DFT results

| Formula | Symmetry | Case | Functional | Remark | Result | measured |
|---|---|---|---|---|---|---|
| FeMn3La4Si4 | Pmm2 | - | LAK | - | electronic density of states near the Fermi level (within about 0.4 eV) 0.788 states/eV per atom; spin polarisation near the Fermi level -35.38 %; largest local spin magnetic moment μ_spin 3.045 μB | - |
| In2O3 | P-3m1 | - | hybrid DFT (HSE06) | - | calculated minimum vertical band gap 2.211 eV | In2O3 (Ia-3): band gap = 2.6 eV |
| ScInO3 | Cm | - | DFT (PBE) | - | formation energy from the elements -2.5 eV atom⁻¹ | - |
| Li3AsO4 | Pmn21 | - | DFT (PBE) | - | calculated minimum vertical band gap 4.286 eV | - |
| Ga5InAs6 | P3m1 | [0001] axis strained by -3%, remaining dimensions unchanged | MACE-MPA-0+D3(BJ) (machine-learned potential) | - | energy relative to the unstrained structure 10.58 meV per atom; applied uniaxial stress (σ > 0 for tension) -4.868 GPa | - |
| NiGaZn2 | P4/mmm | - | DFT (PBE) | - | electronic density of states near the Fermi level (within about 0.2 eV) 0.389 states/eV per atom | - |
| AlBAs2 | I212121 | uniaxial [001] strain of -2% | PBEsol+D3(BJ) | - | calculated band gap E_g 0.6 eV | - |
| WVO5 | I4mm | - | PET-MAD-S 1.6 (machine-learned potential) | - | V/N 16 Å^3/atom | - |
| Zn3CdS4 | P3m1 | (0001)-plane biaxial strain: +3%, cell clamped out of plane | DFT (PBEsol) | - | conduction-band effective mass 0.14 m₀ | - |
| Sr2AgAuP2 | P-6m2 | - | DFT (PBE) | - | V/N 24 Å^3/atom | - |
| CoFe3 | C2/m | - | MACE-MPA-0 (machine-learned potential) | - | V/N 12 Å^3/atom | - |
| ZrSc2PbO6 | R32 | 12 GPa | DFT (PBEsol) | - | volume change -7.074 % | - |
| Pb3ZnS4 | R-3m | - | r2SCAN+SOC | - | V/N 24 Å^3/atom | - |
| zinc-blende CdTe | F-43m | - | DFT (PBE) | - | density 5.557 g/cm^3; nearest-neighbor distance averaged over all atoms 2.856 Å; lattice parameter along the a axis 6.595 Å; avg. NN distance at the Cd site (4 neighbors) 2.856 Å | density = 5.9 g/cm³ (298 K), a = 6.48 Å (β, cubic) |
| CuSr2O2Br2 | I4/mmm | uniaxial [001] strain of +2.25% | r2SCAN+D3(BJ) | - | lattice parameter along the a axis 3.962 Å; lattice constant c 17.64 Å; density 5.162 g/cm^3; nearest-neighbor distance averaged over all atoms 2.479 Å; shortest Br–neighbor distance in the first coordination shell 3.105 Å; first-shell Br bond distance (max.) 3.142 Å | unstrained CuSr2O2Br2 (I4/mmm): a = 3.991, c = 17.136 Å (diffraction) |
| AlCaLiF6 | P312 | - | PW91 | without LO-TO splitting | highest phonon wavenumber at q = 0 (without LO–TO splitting) 556 cm-1 | - |